Task: estimate the r2SCAN+D3(BJ) result for C4H5NO4S (space group P-1) (-1% biaxial strain in the (100) plane).
Answer: a 6.266 Å, unit-cell edge length b 7.314 Å, lattice parameter c 7.544 Å, crystallographic density D_x 1.851 g cm⁻³, nearest-neighbor distance averaged over all atoms 1.205 Å and minimum distance from H to its nearest neighbors 1.050 Å
When C4H5NO4S (P-1) is measured, a = 6.331, b = 7.472, c = 7.715 Å (150 K, X-ray diffraction, on the paper's own axes).

Task: estimate the r²SCAN result for Pt6CuSb (space group I4/mmm).
Answer: a 5.602 Å, lattice parameter c 7.902 Å, crystallographic density D_x 18.16 g cm⁻³ and nearest-neighbor distance averaged over all atoms 2.797 Å